Calculated properties

We ran PBEsol on the As(S) defect in cubic PaSO in F-43m (1 of 8 replaced) and found that its substitution energy E_sub is 2.19 eV.
When the (11-20) trigonal Al2NP surface in P3m1 (5.2 Å thin film) is calculated with HSE06, the calculated lowest direct band-gap energy E_dir is 2.534 eV.
When cubic Te in Pm-3m is calculated with PBE, the electronic DOS in a window of about ±0.4 eV centered on the Fermi energy is 0.574 states/eV per atom.
When the As(P) defect (next to 3 Zn and 6 Zr) in trigonal ZrZnP in P31m (1 of 9 replaced) is calculated with LDA (remark: doubtful: it includes the strain energy of another functional's geometry), the substitution energy E_sub is 0.48 eV.
When cubic In4SbP3 in P-43m is calculated with PBE, the formation enthalpy is -0.16 eV atom⁻¹.
When monoclinic InAlO3 in Cm is calculated with PBEsol (remark: doubtful), the directional harmonic mean hole mass ⟨1/mh*⟩⁻¹ is 3.323 m₀.
When the (0001) trigonal Rh3Si2 surface in P-3m1 (5.0 Å thin film) is calculated with revPBE, the work function Φ is 4.18 eV.
When the neutral Sn(Si) defect (site 1 of 2) in monoclinic Sn3GeSi2N8 in Pm (supercell size: 28 atoms, reference: pure elements) is calculated with r2SCAN (remark: doubtful: it includes the strain energy of another functional's geometry), the ΔEf is 3.23 eV.
We ran AM05 on a neutral O vacancy (3-fold site) in monoclinic HfO2 in P21/c (24-atom cell, Hf-rich) (remark: doubtful: it includes the strain energy of another functional's geometry) and found that its ΔEf is 1.26 eV.
We ran WC on the neutral V(Pd) defect in tetragonal PtPdSi in I-4m2 (supercell size: 24 atoms, reference: pure elements) (remark: doubtful: it includes the strain energy of another functional's geometry) and found that its ΔEf is 1.70 eV.
When TaW2MoS8 in P-6m2 is calculated with PBE+D3(BJ), the a-axis lattice constant is 3.189 angstrom and the lattice parameter c is 24.11 angstrom.
When the (11-20) surface of SrIn2SbP in P63mc (4.4 Å film) is calculated with PBE, the E_vac − E_CBM is 3.25 eV.
When the (001) orthorhombic Ta2V surface in Fmmm (13.3 Å thin film) is calculated with PBEsol, the calculated VBM–CBM gap is 0.00 eV.
When rock salt NbC is calculated with r2SCAN, the electronic DOS in a window of about ±0.2 eV centered on the Fermi energy is 0.356 states/eV per atom and the mean carrier speed at the Fermi energy is 8.422 10⁵ m/s.
When the (110) surface of α-CsCl in Pm-3m (17.3 Å film) is calculated with PBE (remark: doubtful: it includes the strain energy of another functional's geometry), the surface energy is 0.12 J/m².
We ran PBE+D3(BJ) on the Se(Br) defect in trigonal Cd2Cl3Br in P3m1 (1 of 4 replaced) (remark: doubtful: the moment doesn't fit the electron count, so bands are partly filled on this k-mesh) and found that its calculated largest eigenvalue gap in the neighborhood of the Fermi level is 2.130 eV and its calculated electronic gap between occupied and empty levels is 0.000 eV.
We ran MACE-MPA-0+D3(BJ) (machine-learned potential) on a 2D sheet of triclinic Sn3Se2S4 in P-1 (2-layer stack) and found that its energy of cleavage is 0.36 J/m².
When Sb substituting for Se in Mg3SSe2 in I-4m2 (10% Sb) is calculated with r2SCAN, the net spin magnetization integrated over the cell is 0.998 μB and the highest spin moment of any atom is 0.292 μB.
When the (010) orthorhombic ThWB4 surface in Cmmm (14.4 Å thin film) is calculated with PBEsol, the surface energy is 2.56 J/m².
When orthorhombic ZrPtS4 in Imma is calculated with PBEsol, the electron effective mass m* is 0.40 m₀.
When the (010) monoclinic Cs2KRbS6 surface in Cm (7.6 Å thin film) is calculated with LDA, the calculated VBM–CBM gap is 1.54 eV.
We ran r2SCAN on sphalerite ZnTe and found that its mean atomic volume is 28.6 Å³/atom. Measurements on it find a volume of 28.22 Å³/atom (diffraction).
We ran HSE06@PBE on rhombohedral CsNbF6 in R-3 and found that its calculated VBM–CBM gap is 8.24 eV.
When the (001) surface of EuO in Fm-3m (9.9 Å film) is calculated with r2SCAN, the total magnetic moment per atom is 3.50 μ_B/atom.
When the (110) orthorhombic TiNbGe4 surface in F222 (4.3 Å thin film) is calculated with PBEsol, the calculated VBM–CBM gap is 0.00 eV.
When the I(Br) defect in rhombohedral AgNaBr2 in R-3m (1 of 14 replaced) is calculated with PBEsol, the calculated largest eigenvalue gap in the neighborhood of the Fermi level is 1.972 eV and the calculated electronic gap between occupied and empty levels is 1.972 eV.
We ran LDA on the (010) orthorhombic TiNbB2 surface in Amm2 (6.6 Å thin film) and found that its work function Φ is 3.74 eV.
We ran r2SCAN on Sc3AlInN5 in Cm and found that its mean bond length at the In site for 6-fold coordination is 2.294 angstrom and its mean bond length at the Al site for 6-fold coordination is 2.149 angstrom.
When a 2D sheet of beta-GaS in P63/mmc (3-layer stack) is calculated with r2SCAN+D3(BJ), the VBM depth below vacuum is 6.08 eV. Experimentally, GaS (P63/mmc) has an ionisation energy of 6.5 eV (ultraviolet photoemission in ultrahigh vacuum).
We ran SevenNet-0 (machine-learned potential) on monoclinic YGaAlN3 in Cm and found that its bulk modulus B is 133 GPa.
We ran RPBE on rhombohedral ZrTiN2 in R-3m and found that its electronic DOS in a window of about ±0.4 eV centered on the Fermi energy is 0.412 states/eV per atom.
We ran r2SCAN on the (100) tetragonal ZrOS surface (3.6 Å thin film) and found that its mean NN distance is 2.265 angstrom, its z_max − z_min of the slab's atomic positions is 2.910 angstrom and its minimum atomic pair distance r_min is 2.105 angstrom.